DFT results

r²SCAN+D3(BJ) predicts that Hf4ZrTiS2Se10 (P1) (+3% biaxial strain in the (001) plane, other dimensions held) has a calculated direct gap E_g,dir of 0.701 eV.
PET-OMAD-S (machine-learned potential) predicts that RbSc2TlSe4 (P-6m2) has an atomic volume of 25.7 Å^3/atom.
LDA gives NiAs-type niobium monosulfide (P63/mmc) (under 7.5 GPa) an atomic volume of 14.5 Å^3/atom. In experiments on NbS (P63/mmc) at ambient pressure, the volume is 15.42 Å³/atom (diffraction).
LDA (VWN) predicts that LaFCl2 (P63/mmc) (-0.8% biaxial strain in the (0001) plane) has a calculated direct gap E_g,dir of 4.210 eV.
r²SCAN+rVV10 gives Sn2HfS4Se2 (C2/m) a calculated E_gap of 0.63 eV.
HSE06 gives Mg5Co6Al (Immm) (remark: doubtful: the cell isn't fully relaxed) a formation enthalpy of 0.04 eV/atom.
PBEsol predicts that BaCuSi (P63/mmc) has a bulk modulus B_0 of 56 GPa.
PBEsol+SOC predicts that NiNa2CuO4 (P2/m) has a net magnetization of 0.32 μB/atom.